Calculated properties

Crystal & Space group & System & Theory & Result & measured \\
\hline
Pb2TeSe & R-3m, no. 166 & - & Boltzmann equation in r2SCAN+rVV10 & fraction of the phonon thermal conductivity carried by interband tunneling at room temperature (r2SCAN BTE) 18.00 %; κL anisotropy (max/min) at room temperature from the r²SCAN phonon BTE 1.13; minimum principal component of κph(300 K) from the BTE at the r²SCAN level 1.12 W/m-K; r2SCAN BTE mode-averaged phonon linewidth normalized by frequency at room temperature 8.00 %; r2SCAN BTE lattice thermal conductivity at room temperature, averaged over x, y and z 1.17 W/m-K & PbTe0.5Se0.5 (alloy, Fm-3m): thermal conductivity = 0.88 W/(m K) (295 K, less the electrons' part) \\
chalcopyrite AgGaTe2 & - & - & r2SCANh & calculated band gap Eg 1.3 eV & band gap = 1.32 eV (chalcopyrite, 300 K) \\
ScAg3 & Pmmn & (021) surface & r2SCAN meta-GGA & E_vac − EF 4.0 eV & - \\
SrMg2Sb2 & P-3m1, no. 164 & - & r2SCAN meta-GGA & largest principal value of the r2SCAN BTE lattice thermal conductivity tensor at room temperature 7.80 W/m-K & - \\